DFT results

Calculations on Zr4FePd (space group P4/mmm) with r2SCAN+rVV10 yield a theoretical VBM–CBM gap of 0.00 eV.
Calculations on hexagonal W3Te4 (space group P63/m) (+3% strain applied along the [1-100] axis) with HSE06 (remark: without LO-TO splitting) yield a maximum zone-center phonon frequency (no LO-TO splitting) of 215 cm^-1.
With r2SCAN, we obtain for tetragonal Ba4SbTe2Cl (space group I4/mmm) an orientationally averaged effective hole mass (harmonic average) of 0.411 mₑ.
With SCAN0, we obtain for trigonal Hg3Zn5S5Se3 (space group P3m1) ((0001) in-plane biaxial strain of +2.4%) a theoretical VBM–CBM gap of 1.65 eV.
Calculations on orthorhombic CaYAuTe3 (space group Cmcm) with PBEsol (remark: doubtful) yield an average ε_∞ of 12.32 and a zero-frequency electronic refractive index (directional average) of 3.510.
As measured, unstrained NiAl (CsCl structure, Pm-3m) has a band gap of 0 eV (metallic, no gap). Calculations on B2 NiAl (space group Pm-3m) (+3% shear, axes [110] and [001]) with PBEsol yield a theoretical VBM–CBM gap of 0.00 eV.
With r2SCAN, we obtain for W5Cr (space group P4/mmm) (remark: without LO-TO splitting) a maximum zone-center phonon frequency (no LO-TO splitting) of 310 cm^-1.
Experiment gives Ga2Se2Te (I41md) a volume of 28.26 Å³/atom (diffraction). Calculations on tetragonal Ga2Se2Te (space group I41md) with r2SCANh yield a volume of 29.0 Å3/atom.